- monoclinic AuSr2Ge [P2_1/m], 197Au Mössbauer effect: r²SCAN quadrupole splitting (Au) 4.82 mm/s, field gradient Vzz (Au) 41.5 ×10²¹ V/m², field gradient's asymmetry (Au) 0.77
- tetragonal Ir2NiSc3 [P4/mmm]: r²SCAN field gradient Vzz (Ir) 8.49 ×10²¹ V/m², field gradient's asymmetry (Ir) 0.00
- amorphous Ti0.9Y0.1O1.19N0.51 on SiGe3: r²SCAN (remark: a learned potential made the glass; this method failed its lab check) insulator density 3.817 g/cm³, insulator's optical permittivity 6.034
- Yb2CuOsO6 [C2/m]: r2SCAN+U quadrupole coupling size (Os) 272 MHz, highest NQR line (Os) 140 MHz
- trigonal ScAgSe2 [P-3m1], Se monovacancy: DD-RSH-CAM (remark: further charges may be stable) transition level above valence band (+2/0) 0.73 eV, transition level below conduction band (+2/0) 0.99 eV
- hexagonal Cs3B6H12S4Br [P6_3mc], holes: r2SCAN+SOC (remark: The holes are so heavy that they may hop rather than move in bands, which the calculation assumes) highest power factor over relaxation time (600 K) 3.0 ×10¹⁰ W/(m K² s), highest power factor over relaxation time (900 K) 3.4 ×10¹⁰ W/(m K² s)
- orthorhombic Fe2La3Si7 [Cmmm]: r²SCAN (remark: With all its spins parallel, the crystal lies 26 meV per spin above this order in r2SCAN, which is far less than in the model. So its spins don't follow the model, and none of these values can be relied on) Neel temperature 177 K, mean field temperature 276 K, magnon bandwidth 187 meV, fastest magnon speed 64 km/s, slowest magnon speed 28 km/s
- tetragonal Ga2AuPdBa [P4/nmm]: r²SCAN field gradient Vzz (Au) 10.8 ×10²¹ V/m², field gradient's asymmetry (Au) 0.00, quadrupole coupling size (Au) 143 MHz, highest NQR line (Au) 71.7 MHz
- Ruddlesden–Popper Ti2Sr3O7, at the r²SCAN equilibrium geometry: G0W0@r2SCAN, plus r2SCAN's shift by spin-orbit coupling theoretical band gap 3.6 eV; vs experiment: band gap 3.44 eV (powder, 295 K, diffuse reflectance)
- spinel Sc2MnSe4, neutral Sc monovacancy, scandium chemical potential at its upper limit: r²SCAN (remark: ends as Mn on Sc's site, 4.6 Å from a vacancy of Mn) defect formation energy 6.3 eV
- MgCu2 [Fd-3m]: optB88-vdW isotropic shear modulus 35.3 GPa, isotropic Young's modulus 93.8 GPa, isotropic Poisson's ratio 0.330, elastic constant C11 127 GPa, elastic constant C12 74.6 GPa, elastic constant C13 74.6 GPa; vs experiment: shear modulus 36 GPa (Voigt average from measured stiffnesses), C11 123 GPa, C12 71.7 GPa
- rhombohedral AuIr2CoLa6 [R3]: r²SCAN quadrupole coupling size (Au) 132 MHz, highest NQR line (Au) 65.8 MHz
- orthorhombic TiGe2(010)/SiO2(101) [I-42d]: r2SCAN+rVV10 (remark: this method failed a lab check: work of separation) work of separation 0.92 J/m²
- Mg2Ti3O8 [P63mc], Mn on Mg's site, site 2b at 1/3 2/3 0.39: r2SCAN with HSE06 band edges unpaired electrons (charge +5) 2
- Ca5Au4 [P21/c]: r²SCAN lowest plasmon 8.95 eV, width of hyperbolic range 0.00 eV
- MgAu2Al [P4/mmm]: r²SCAN quadrupole coupling size (Au) 12.9 MHz, highest NQR line (Au) 6.47 MHz